TiMoN₂ in P6₃/mmc
functional: WC
average volume per atom: 9.7 A^3/atom

SrZrPd2P2 in R3m
functional: PBEsol
average volume per atom: 20.4 A^3/atom

SnSi₃CGe₃ in Pmm2, (001) in-plane biaxial strain of -3.6%
functional: r2SCAN
average volume per atom: 18.5 A^3/atom

ZnGa₂Se₄ (zinc gallium selenide) in Ama2, (001) in-plane biaxial strain of -0.5%
functional: PET-MAD-S 1.6 (machine-learned potential)
average volume per atom: 24.2 A^3/atom

ZrGeO₄ (zirconium germanate) in P2₁/m, at 6 GPa
functional: r2SCAN
average volume per atom: 10.9 A^3/atom
observed: ZrGeO4 (I41/a) at ambient pressure: volume 10.41 Å³/atom (diffraction)

TaMoCo₆ in P6̄m2, (0001) in-plane biaxial strain of -2.25%
functional: PET-OMat-S (machine-learned potential)
average volume per atom: 11.4 A^3/atom

Cs₃Bi (cesium bismuthide) in Fm3̄m, at 2 GPa
functional: PBE+D3(BJ)
average volume per atom: 43.3 A^3/atom

Li₆O₂ClBr in P4/mmm
functional: MACE-MPA-0 (machine-learned potential)
average volume per atom: 12.4 A^3/atom

Ta₂O₅ (tantalum pentoxide) in Cmmm, uniaxial strain ∥ [001]: -0.8%
functional: PBE
average volume per atom: 14.0 A^3/atom
observed: unstrained Ta2O5 (Pmmm): volume 12.73 Å³/atom (diffraction)

PdCuAuGe in F4̄3m, at 5 GPa
functional: PBE
average volume per atom: 15.1 A^3/atom

ordered WSe₁.₇₅Te₀.₂₅ in P3m1, (0001) in-plane biaxial strain of -3%
functional: SevenNet-0+D3(BJ) (machine-learned potential)
average volume per atom: 20.1 A^3/atom

ferroelectric orthorhombic hafnium oxide
functional: SevenNet-l3i5 (machine-learned potential)
average volume per atom: 11.3 A^3/atom
observed: HfO2 (P21/c): volume 11.53 Å³/atom (diffraction)